Calculated properties

Formula; Space group; System; experiment; Method; Remark; Highest optical phonon frequency at Γ [cm-1]
Hg3STe2; I-4m2, #119; -; -; DFT-PBEsol; without LO-TO splitting; 211
rock-salt NaBr; Fm-3m, #225; at a pressure of 1.5 GPa; NaBr (Fm-3m): highest zone-centre phonon 135 cm⁻¹ (film, far-infrared transmission); DFT-PBEsol; without LO-TO splitting; 161
Al3PAs2; I-4m2; -; -; DFT (LDA); without LO-TO splitting; 430
CdI2; R-3m, #166; -; -; PBE+D3(BJ); without LO-TO splitting; 133
α-Hf; -; [0001]–[11-20] shear strain: +4.5%; -; DFT-PBE; without LO-TO splitting; 102
Sn2SrSi2; P-3m1, #164; -; -; PET-OMAD-S (machine-learned potential); without LO-TO splitting; 262
SnNiZr half-Heusler; -; -; -; PW91; without LO-TO splitting; 220
Mo2NbTa; Cmm2, #35; -; -; PET-OMAD-S (machine-learned potential); without LO-TO splitting; 236
fluorite-type CoSi2; Fm-3m, #225; ε = +1.5% along [001], all other strain components zero; -; DFT-PBEsol; without LO-TO splitting; 335
AlAg2Sc; Fm-3m, #225; -; -; DFT-PBEsol; without LO-TO splitting; 239
YLiSe2; R-3m, #166; -; -; DFT-PBEsol; without LO-TO splitting; 268
TiAu2Al; Fm-3m; -; -; DFT-PBEsol; without LO-TO splitting; 226
ZrTaN2; P-6m2; -; -; PET-OMat-S (machine-learned potential); without LO-TO splitting; 644
PbF2; Fm-3m; -; highest zone-centre phonon 257 cm⁻¹ (300 K, Raman scattering); DFT-PBEsol; without LO-TO splitting; 249
rock-salt ScSb; Fm-3m; -; -; DFT-r2SCAN; without LO-TO splitting; 209
marcasite-type FeSe2; Pnnm; +2.4% biaxial strain in the (100) plane; -; DFT-PBEsol; without LO-TO splitting; 309
CaCrS4; I41/amd; -; -; PET-OMAD-S (machine-learned potential); without LO-TO splitting; 538
PbSb2O6-type SrSb2O6; P-31m, #162; -; -; PET-OMat-S (machine-learned potential); without LO-TO splitting; 632
CdSrGe; P-6m2, #187; -; -; DFT-PBEsol; without LO-TO splitting; 196
SiC; P-6m2, #187; -1.5% equibiaxial strain in (0001); unstrained SiC (3-layer polytype, F-43m): highest zone-centre phonon 795 cm⁻¹ (Raman); GFN1-xTB (tight binding); "doubtful: it relaxed to a cell whose proportions differ from the given one's by over 8%; without LO-TO splitting"; 973
NbTaC; P3m1, #156; -; -; DFT-PBEsol; without LO-TO splitting; 650
PdIn; P-6m2, #187; -; -; PET-OMat-S (machine-learned potential); without LO-TO splitting; 187
CsCl-type LiAg; Pm-3m; +2% biaxial strain in the (110) plane; -; DFT-r2SCAN; without LO-TO splitting; 333
AuSrSb; P6_3/mmc, #194; -; -; PET-OMAD-S (machine-learned potential); without LO-TO splitting; 156